Mg2Hg2S3Se (R3m), -1% biaxial strain in the (11-20) plane by HSE → average volume per atom 24.9 Å3/atom
BaRhIrAl₂ (I4̄m2) by GGA-PBEsol → average volume per atom 20.1 Å3/atom
BaZnIn (C2/m) by PET-OMat-S (machine-learned potential) (remark: doubtful: it relaxed to a cell whose proportions differ from the given one's by over 8%) → average volume per atom 30.7 Å3/atom
Ag₄AuSn (C2), -1.2% uniaxial deformation along [001] by GGA-PBEsol → average volume per atom 17.5 Å3/atom
HfSnPt₃Se₁₀ (P3m1), pressure: 1.5 GPa by r²SCAN+D3(BJ) → average volume per atom 21.9 Å3/atom
GaAl₆Sb₃As₄ (C2/m) by PET-MAD-S 1.6 (machine-learned potential) → average volume per atom 20.6 Å3/atom
BaSr₃Sb₂O (I4mm) by r²SCAN → average volume per atom 32.1 Å3/atom
Ti3Se (R-3c) by mBEEF → average volume per atom 18.5 Å3/atom
Ba₂TaO₄ (I4/mmm) by r²SCAN → average volume per atom 16.0 Å3/atom
Cs₃K₂AgSb₂ (R3̄m), (0001)-plane biaxial strain: -3% by r²SCAN → average volume per atom 39.7 Å3/atom
Cu₃AsTe₂Se₂ (C2), +1% uniaxial deformation along [001] by GGA-PBEsol → average volume per atom 23.4 Å3/atom
AlB2-type magnesium diboride by mBEEF → average volume per atom 9.4 Å3/atom [experimental value: volume 9.68 Å³/atom (diffraction)]
AgNb₃O₈ (C2/c) by GGA-PBEsol → average volume per atom 12.4 Å3/atom [experimental value: AgNb3O8 (Ibam): volume 11.16 Å³/atom (diffraction)]
copper disulphide (Pnnm) by r²SCAN+D3(BJ) → average volume per atom 16.0 Å3/atom [experimental value: CuS2 (P21): volume 15.50 Å³/atom (293 K, diffraction)]
GaAlS₂Se (Cm) by HISS → average volume per atom 22.9 Å3/atom
BaNiSe₃ (P6₃/mmc) by PET-OMAD-S (machine-learned potential) → average volume per atom 22.8 Å3/atom
Mo₂InC (R3m) by PET-MAD-S 1.6 (machine-learned potential) → average volume per atom 14.7 Å3/atom
lithium aluminum disulfide (P3m1) by DFT-LDA → average volume per atom 16.6 Å3/atom
Cd₅ZnSeS₃Te₂ (Cm), (010)-plane biaxial strain: -3% by Stillinger-Weber (force field) → average volume per atom 26.3 Å3/atom
K₂OsO₂BrCl₃ (Fmm2) by r²SCAN+D3(BJ)-ATM → average volume per atom 23.8 Å3/atom
MgGeP2 (I-42d) by LC-ωPBE+SOC → average volume per atom 21.3 Å3/atom
antimony(III) phosphate (Cmcm) by r²SCAN → average volume per atom 13.9 Å3/atom
InGaTe₂ (P4/mmm), pressure: 3 GPa by AM05 → average volume per atom 25.7 Å3/atom
Mg₂HgSn (Fm3̄m) by PET-MAD-S 1.6 (machine-learned potential) → average volume per atom 22.0 Å3/atom
wurtz-kesterite Ag₂ZnSiS₄ by GGA-PBEsol → average volume per atom 20.2 Å3/atom
IrPt₂Al₂ (P3̄m1), pressure: 5 GPa by PET-OMAD-S (machine-learned potential) → average volume per atom 14.6 Å3/atom
Mg₂Sc₂Ag₃Zn (P4̄m2) by HSE12s → average volume per atom 19.1 Å3/atom
HfZr₄ (Immm), (010)-plane biaxial strain: +1% by HSE → average volume per atom 23.4 Å3/atom
hcp Hf (P63/mmc), -0.5% biaxial strain in the (10-10) plane by optB88-vdW → average volume per atom 22.0 Å3/atom [experimental value: unstrained Hf (P63/mmc): volume 22.38 Å³/atom (diffraction)]
Ti₂ZnAl (P4/mmm) by DFT-LDA → average volume per atom 14.8 Å3/atom
NiAuIn (Imma), +2% uniaxial deformation along [010] by HISS+SOC → average volume per atom 18.2 Å3/atom
Ti₂NAs (R3m) by DFT-LDA → average volume per atom 12.3 Å3/atom